Calculated properties

AlCuLu (P6$_{3}$/mmc) was studied in BEEF-vdW, where its electronic DOS in a window of about ±0.2 eV centered on the Fermi energy equals 0.586 states/eV per atom.
Within HSE06 hybrid DFT, InNi$_{4}$Y (F$\bar{4}$3m) (remark: without LO-TO splitting) is found to have a top zone-centre optical mode of 296 1/cm.
SbGa$_{2}$B$_{2}$P$_{5}$ (R3m) (at 1.5 GPa) was studied in optB88-vdW, where its electronic DOS in a window of about ±0.2 eV centered on the Fermi energy equals 0.240 states/eV per atom.
Within r2SCAN+D3(BJ)-ATM, zinc-blende BeS (F-43m) (+1% biaxial strain in the (110) plane) is found to have a V/N of 14 Å^3/atom.
Zn3STe2 (Imm2) was studied in PET-MAD-S 1.6 (machine-learned potential), where its arithmetic mean of the Voigt and Reuss shear moduli equals 27.03 GPa, its E$_{VRH}$ equals 69.40 GPa, its Poisson's ratio ν$_{H}$ in the Hill approximation equals 0.284, its polycrystalline longitudinal sound velocity equals 4.111 km/s, its S-wave velocity of the polycrystalline material equals 2.258 km/s and its θ$_{D}$ from elastic constants equals 255.5 K.
Within PET-OMAD-S (machine-learned potential), Cd$_{2}$BeS$_{2}$Se (Imm2) is found to have an arithmetic mean of the Voigt and Reuss shear moduli of 23.86 GPa, an E$_{VRH}$ of 63.79 GPa, a Poisson's ratio ν$_{H}$ in the Hill approximation of 0.337, a polycrystalline longitudinal sound velocity of 4.500 km/s, a S-wave velocity of the polycrystalline material of 2.232 km/s and a θ$_{D}$ from elastic constants of 267.1 K.
Within HSE06 hybrid DFT, Mg$_{3}$BN$_{3}$ (P6$_{3}$/mmc) (-1.5% biaxial strain in the (0001) plane) is found to have a calculated minimum direct band gap of 2.771 eV, a strain energy E$_{s}$ of 4.096 meV atom⁻¹ and an average of the two in-plane principal stresses (tension taken as positive) of -3.645 GPa.
Within DFT (PBEsol), Zn5S3Te2 (C2) is found to have a frequency of the lowest Γ-point optical mode (negative values denote imaginary frequencies) of 72.62 1/cm.
ordered Ba$_{1.5}$Sr$_{1.5}$Zn (Immm) was studied in r2SCAN+SOC, where its V/N equals 45 Å^3/atom.
Within HSE06 hybrid DFT, Bi$_{2}$CaS$_{4}$ (R$\bar{3}$m) is found to have a calculated minimum direct band gap of 1.861 eV.
Within r2SCAN meta-GGA, ordered Mg$_{0.2}$Zn$_{0.8}$S$_{0.6}$Te$_{0.4}$ (R3m) (remark: without LO-TO splitting) is found to have a top zone-centre optical mode of 338 1/cm.
V$_{2}$PbO$_{6}$ (P$\bar{3}$1m) was studied in DFT (PBEsol) (remark: without LO-TO splitting), where its top zone-centre optical mode equals 725 1/cm.
Within r2SCAN meta-GGA, RhNiMo$_{2}$ (Cmmm) is found to have a crystallographic density D$_{x}$ of 10.65 g/cm³, an average nearest-neighbor distance of 2.654 Å, a lattice parameter a of 5.308 Å, a length of lattice vector b of 7.743 Å, a unit-cell parameter c of 2.682 Å and a ⟨d⟩ from the Ni site to its 12 NNs of 2.691 Å.
ZnGaInO$_{4}$ (R3m) (+1% biaxial strain in the (10-10) plane, other dimensions held) was studied in DFT (PBEsol), where its calculated minimum direct band gap equals 1.113 eV. When unstrained ZnGaInO4 (R-3m) is measured, the band gap is 3.27 eV (powder, optical gap).
Within SevenNet-0 (machine-learned potential), AgLaMgSi$_{2}$ (F222) is found to have a V/N of 20 Å^3/atom.
CuCNTe (R3m) was studied in DFT (PBEsol), where its C$_{13}$ equals 24.88 GPa, its C$_{33}$ equals 157.8 GPa, its C$_{44}$ equals 7.47 GPa, its Poisson's ratio ν$_{H}$ in the Hill approximation equals 0.350, its polycrystalline longitudinal sound velocity equals 3.937 km/s and its S-wave velocity of the polycrystalline material equals 1.891 km/s.